Computed values

PBEsol run on Cd₂Zn₃S₅ (010) surface in Cm, 5.8-Å-thick slab finished: ionization potential = 5.94 eV
MGGAC run on ScHfCu, (100) thin film, ~8 Å thick, outermost Cu replaced by Au finished: work function = 3.56 eV
PBEsol run on Rb2CdF4 in I4/mmm, (001) surface, 6.9 Å film finished: ionization potential = 5.61 eV
PBEsol run on AgTl₂CrCl₆ (010) surface in C2/m, 6.9-Å-thick slab finished: surface energy = 0.20 J/m²
PBEsol run on LaZn₂As₂ in P3̄m1 finished: energy of formation = -0.67 eV per atom
r²SCAN run on Ca₃Pd₄Al₄ in I4̄2m, neutral aluminum antisite on the palladium site, periodic cell with 33 atoms finished: mean outward shift of the defect site's first shell of neighbours = 0.067 Å, largest shift of a host atom = 0.195 Å
r²SCAN run on MoAlB₄ in Immm, carbon-on-boron substitution, site fraction 1/16 finished: density of states within about 0.4 eV of the Fermi level = 0.267 states/eV per atom
HISS run on copper germanium selenide (110) surface in Cmc2₁, 11.7-Å-thick slab finished: theoretical band gap = 1.85 eV [measured: bulk Cu2GeSe3 (Imm2): band gap 0.78 eV]